{"compound": "LaInSeS", "space_group": "Pm", "method": "LC-ωPBE+SOC", "computed lowest direct bandgap [eV]": 5.448}
{"compound": "CsYHgBr6", "space_group": "P312", "system": "under an applied pressure of 3 GPa", "method": "hybrid DFT (HSE06)", "computed lowest direct bandgap [eV]": 3.086}
{"compound": "Al3TaO7", "space_group": "C222_1", "method": "r2SCAN+rVV10", "computed lowest direct bandgap [eV]": 3.523}
{"compound": "SrIn2Se4", "space_group": "I422", "method": "HSE12s", "computed lowest direct bandgap [eV]": 2.740}
{"compound": "RbZn2BO3Cl2", "space_group": "R32", "system": "under an applied pressure of 1.5 GPa", "method": "hybrid DFT (HSE06)", "computed lowest direct bandgap [eV]": 6.033}
{"compound": "Cd3Zn2Te5", "space_group": "R3m", "system": "uniaxial [11-20] strain of -1.5%", "method": "HSEsol", "computed lowest direct bandgap [eV]": 1.549, "strain energy [meV atom⁻¹]": 1.146, "σ (uniaxial, tension positive) [GPa]": -0.778, "expt.": "Zn0.40Cd0.60Te (alloy, F-43m): band gap 1.84 eV (film, 4.5 K, exciton photoluminescence plus binding energy)"}
{"compound": "Ti2Se3", "space_group": "R-3c", "method": "hybrid DFT (HSE06)", "remark": "doubtful", "computed lowest direct bandgap [eV]": 0.916}
{"compound": "Zr2SSe3", "space_group": "P-1", "method": "rev-vdW-DF2", "computed lowest direct bandgap [eV]": 0.396}
{"compound": "LuTaS4", "space_group": "C2/c", "method": "BEEF-vdW", "computed lowest direct bandgap [eV]": 0.784}
{"compound": "BaMgSbF", "space_group": "P4/nmm", "method": "N12-SX", "computed lowest direct bandgap [eV]": 1.452}
{"compound": "wurtzite aluminum nitride", "space_group": "P6_3mc", "system": "ε_biax = -1.6% in the (11-20) plane", "method": "DD-r2SCANH", "computed lowest direct bandgap [eV]": 6.696, "expt.": "unstrained AlN (2H, P63mc): band gap 6.2 eV (300 K)"}
{"compound": "Ag2GeCdCl6", "space_group": "R3", "method": "evGW0@r2SCAN", "computed lowest direct bandgap [eV]": 4.717}